{"compound": "Mn₆GaAl", "space_group": "Cmmm", "system": "+1.6% biaxial strain in the (001) plane", "method": "PBEsol", "lattice constant a [Å]": 5.356, "lattice constant b [Å]": 6.985, "lattice constant c [Å]": 5.227, "density [g/cm³]": 7.241, "mean distance to the nearest neighbour [Å]": 2.559, "shortest distance from Ga to its first shell of neighbours [Å]": 2.558}
{"compound": "Pb₃HgSnS₅", "space_group": "I4mm", "system": "at 2 GPa", "method": "PBEsol", "lattice constant a [Å]": 4.076, "lattice constant c [Å]": 28.41, "density [g/cm³]": 7.746, "mean distance to the nearest neighbour [Å]": 2.751}
{"compound": "AlAsO4", "space_group": "P3121", "system": "-1.6% uniaxial strain along [0001]", "method": "PBE", "lattice constant a [Å]": 5.162, "lattice constant c [Å]": 11.30, "density [g/cm³]": 3.168, "mean distance to the nearest neighbour [Å]": 1.724, "shortest distance from As to its first shell of neighbours [Å]": 1.713, "longest distance from As to its first shell of neighbours [Å]": 1.717, "observed": "unstrained AlAsO4 (quartz type (C8), P3121): a = 5.04 Å; unstrained AlAsO4 (trigonal, P3121): density = 3.25 g/cm³ (298 K)"}
{"compound": "Zn₅SeTe₄", "space_group": "Imm2", "method": "r²SCAN", "lattice constant a [Å]": 4.264, "lattice constant b [Å]": 21.32, "lattice constant c [Å]": 6.011, "density [g/cm³]": 5.569, "mean distance to the nearest neighbour [Å]": 2.573}
{"compound": "Ti₂TaVO₈", "space_group": "Pmm2", "method": "PBEsol", "lattice constant a [Å]": 3.884, "lattice constant b [Å]": 6.114, "lattice constant c [Å]": 8.651, "density [g/cm³]": 3.683, "mean distance to the nearest neighbour [Å]": 1.859, "shortest distance from Ti to its first shell of neighbours [Å]": 1.811}
{"compound": "WCr2Si6", "space_group": "C222", "system": "+1% biaxial strain in the (001) plane", "method": "PBEsol", "lattice constant a [Å]": 4.518, "lattice constant b [Å]": 7.776, "lattice constant c [Å]": 6.372, "density [g/cm³]": 6.771, "mean distance to the nearest neighbour [Å]": 2.461, "shortest distance from W to its first shell of neighbours [Å]": 2.543}
{"compound": "W₃MoO₁₂", "space_group": "P4mm", "system": "-1% biaxial strain in the (001) plane", "method": "PBEsol", "lattice constant a [Å]": 5.267, "lattice constant c [Å]": 7.954, "density [g/cm³]": 6.317, "mean distance to the nearest neighbour [Å]": 1.816, "shortest distance from W to its first shell of neighbours [Å]": 1.747, "longest distance from W to its first shell of neighbours [Å]": 1.891}
{"compound": "NaVO₂", "space_group": "C2/m", "system": "+2.4% biaxial strain in the (100) plane", "method": "PBEsol", "lattice constant a [Å]": 5.012, "lattice constant b [Å]": 2.974, "lattice constant c [Å]": 5.835, "density [g/cm³]": 4.272, "mean distance to the nearest neighbour [Å]": 2.105, "shortest distance from Na to its first shell of neighbours [Å]": 2.344, "observed": "NaVO2 (C2/m): a = 5.176, b = 3.008, c = 5.634 Å (powder, 91.5 K, diffraction, on the paper's own axes)"}
{"compound": "NbTi₃Si₂Ge₂", "space_group": "Pmmm", "system": "+2% uniaxial strain along [001]", "method": "r²SCAN", "lattice constant a [Å]": 3.598, "lattice constant b [Å]": 4.551, "lattice constant c [Å]": 7.631, "density [g/cm³]": 5.820, "mean distance to the nearest neighbour [Å]": 2.615, "shortest distance from Ti to its first shell of neighbours [Å]": 2.600}
{"compound": "GdMn2GeC", "space_group": "Cmcm", "method": "PBE+U", "lattice constant a [Å]": 3.788, "lattice constant b [Å]": 10.74, "lattice constant c [Å]": 7.184}
{"compound": "Ti4Co7Ge6", "space_group": "Im-3m", "method": "PBE", "lattice constant a [Å]": 7.658, "density [g/cm³]": 7.690, "mean distance to the nearest neighbour [Å]": 2.466, "shortest distance from Co to its first shell of neighbours [Å]": 2.391, "longest distance from Co to its first shell of neighbours [Å]": 2.396}
{"compound": "ZrTiSi₄", "space_group": "F222", "system": "-1.6% biaxial strain in the (010) plane", "method": "r²SCAN", "lattice constant a [Å]": 4.871, "lattice constant b [Å]": 8.524, "lattice constant c [Å]": 8.633, "density [g/cm³]": 4.659, "mean distance to the nearest neighbour [Å]": 2.560, "shortest distance from Si to its first shell of neighbours [Å]": 2.539}
{"compound": "Zn₂SnGeN₄", "space_group": "Pc", "system": "at 2.5 GPa", "method": "PBE", "lattice constant a [Å]": 5.365, "lattice constant b [Å]": 5.683, "lattice constant c [Å]": 8.502, "density [g/cm³]": 6.240, "mean distance to the nearest neighbour [Å]": 1.942, "shortest distance from Ge to its first shell of neighbours [Å]": 1.875}
{"compound": "YCI", "system": "isolated sheet", "method": "PBE", "lattice constant a [Å]": 3.912, "lattice constant b [Å]": 7.331, "mean distance to the nearest neighbour [Å]": 2.259, "height between the outermost atoms [Å]": 6.949, "shortest distance from C to its first shell of neighbours [Å]": 1.326, "longest distance from C to its first shell of neighbours [Å]": 1.326}
{"compound": "Ba2ZrTiO6", "space_group": "Pmm2", "system": "+3% biaxial strain in the (001) plane", "method": "PBE", "lattice constant a [Å]": 4.263, "lattice constant b [Å]": 8.432, "lattice constant c [Å]": 4.126, "density [g/cm³]": 5.707, "mean distance to the nearest neighbour [Å]": 2.176, "shortest distance from Ti to its first shell of neighbours [Å]": 1.818}
{"compound": "B4N3P", "space_group": "Imm2", "method": "PBE+D3(BJ)", "lattice constant a [Å]": 2.671, "lattice constant b [Å]": 13.36, "lattice constant c [Å]": 4.725, "density [g/cm³]": 2.290, "mean distance to the nearest neighbour [Å]": 1.513}
{"compound": "CoIr₂", "space_group": "P3̄m1", "system": "+3% biaxial strain in the (0001) plane", "method": "PBEsol", "lattice constant a [Å]": 2.743, "lattice constant c [Å]": 6.260, "density [g/cm³]": 18.05, "mean distance to the nearest neighbour [Å]": 2.566, "shortest distance from Co to its first shell of neighbours [Å]": 2.566, "longest distance from Co to its first shell of neighbours [Å]": 2.743}
{"compound": "1T-HfS2", "space_group": "P-3m1", "system": "+0.8% biaxial strain in the (0001) plane", "method": "PBE+D3(BJ)", "lattice constant a [Å]": 3.627, "lattice constant c [Å]": 5.738, "density [g/cm³]": 6.163, "mean distance to the nearest neighbour [Å]": 2.542, "shortest distance from Hf to its first shell of neighbours [Å]": 2.542, "longest distance from Hf to its first shell of neighbours [Å]": 2.542, "observed": "unstrained HfS2 (hexagonal, P-3m1): density = 6.03 g/cm³ (theoretical density); unstrained HfS2 (octahedral coordination, P-3m1): a = 3.635, c = 5.837 Å"}
{"compound": "BaSrTi₂O₆", "space_group": "Fm3̄m", "method": "PBEsol", "lattice constant a [Å]": 7.865, "density [g/cm³]": 5.689, "mean distance to the nearest neighbour [Å]": 2.129}
{"compound": "MnP-type WP", "system": "+0.75% biaxial strain in the (001) plane", "method": "PBE", "lattice constant a [Å]": 5.799, "lattice constant b [Å]": 3.294, "lattice constant c [Å]": 6.216, "density [g/cm³]": 12.02, "mean distance to the nearest neighbour [Å]": 2.479, "shortest distance from P to its first shell of neighbours [Å]": 2.479, "observed": "WP (Pnma): a = 5.732, b = 3.249, c = 6.225 Å (single crystal, 120 K, single-crystal XRD, on the paper's own axes); unstrained WP (MnP-type, Pnma): density = 12.3 g/cm³"}
{"compound": "BiNb2SbS4", "space_group": "P-3m1", "method": "PBE", "lattice constant a [Å]": 3.386, "lattice constant c [Å]": 17.42, "density [g/cm³]": 6.190, "mean distance to the nearest neighbour [Å]": 2.569, "shortest distance from Sb to its first shell of neighbours [Å]": 2.772, "longest distance from Sb to its first shell of neighbours [Å]": 2.772}
{"compound": "RuCo₂Ni₂Si₁₀", "space_group": "I4mm", "system": "-2.25% biaxial strain in the (001) plane", "method": "PBEsol", "lattice constant a [Å]": 3.699, "lattice constant c [Å]": 28.26, "density [g/cm³]": 5.302, "mean distance to the nearest neighbour [Å]": 2.298, "shortest distance from Ni to its first shell of neighbours [Å]": 2.291, "longest distance from Ni to its first shell of neighbours [Å]": 2.338}
{"compound": "TiS", "space_group": "P63/mmc", "method": "PBEsol", "lattice constant a [Å]": 3.208, "lattice constant c [Å]": 6.413, "density [g/cm³]": 4.645, "mean distance to the nearest neighbour [Å]": 2.450, "observed": "a = 3.299, c = 6.38 Å (NiAs type, 298 K), density = 4.46 g/cm³"}
{"compound": "K₂PbCuCl₆", "space_group": "Fm3̄m", "method": "r²SCAN", "lattice constant a [Å]": 10.32, "density [g/cm³]": 3.391, "mean distance to the nearest neighbour [Å]": 2.699, "shortest distance from Cu to its first shell of neighbours [Å]": 2.421, "longest distance from Cu to its first shell of neighbours [Å]": 2.421}